tetragonal WS3 (I4/mcm, no. 140), at p = 3 GPa; GFN1-xTB (tight binding); N(E) within ~0.4 eV of EF 0.279 states/eV per atom; relative enthalpy ΔH vs. the P4/nmm polymorph -214.2 meV per atom
trigonal Nb3ReS4Se4 (P3m1, no. 156), -2% (0001) biaxial strain; r2SCAN+D3(BJ); N(E) within ~0.4 eV of EF 0.655 states/eV per atom; strain energy 12.54 meV per atom; average of the two in-plane principal stresses (tension taken as positive) -4.862 GPa
Hf3MoN2 (Cc), on the lattice of Hf3ZrN2; LDA; N(E) within ~0.4 eV of EF 0.520 states/eV per atom
Co2Ni3Si10 (I4/mmm), at 6 GPa; PBEsol; N(E) within ~0.4 eV of EF 0.164 states/eV per atom
tetragonal ZrTaCu2 (P4mm, no. 99); r²SCAN; N(E) within ~0.4 eV of EF 0.833 states/eV per atom
C14 Laves phase TiFe2 (P63/mmc), -1.5% biaxial strain in the (0001) plane; AM05; N(E) within ~0.4 eV of EF 1.294 states/eV per atom; spin polarization near the Fermi level -6.42 %; largest local spin magnetic moment μ_spin 0.844 μB [observed: TiFe2 (P63/mmc): ordered moment = 1.4 μB (for Fe, the largest, on the 6h site, at 4 K)]
TaNbW2S8 (P-6m2); GFN1-xTB (tight binding); N(E) within ~0.4 eV of EF 0.473 states/eV per atom; VRH shear modulus G 23.86 GPa; VRH Young's modulus 63.08 GPa; elastic stiffness c11 165.6 GPa; elastic stiffness c12 43.80 GPa; elastic stiffness c13 14.02 GPa
L10 MnNi (P4/mmm), at 12 GPa; r²SCAN (remark: doubtful: the run may have ended in a false, metastable or unconverged electronic or spin state); N(E) within ~0.4 eV of EF 0.605 states/eV per atom; largest local spin magnetic moment μ_spin 3.527 μB
goethite (HFeO2) (Pnma), no spin; PBE; N(E) within ~0.4 eV of EF 0.748 states/eV per atom
trigonal Nb2Mo2S7Se (P3m1, no. 156); PBE+D3(BJ) (remark: doubtful); N(E) within ~0.4 eV of EF 0.359 states/eV per atom
trigonal NbSnSSe3 (P3m1, no. 156); rev-vdW-DF2; N(E) within ~0.4 eV of EF 0.548 states/eV per atom
HfTi3Si4 (Pm), +0.75% shear strain between [100] and [010]; r²SCAN; N(E) within ~0.4 eV of EF 0.350 states/eV per atom; strain energy 0.410 meV per atom; shear stress 1.143 GPa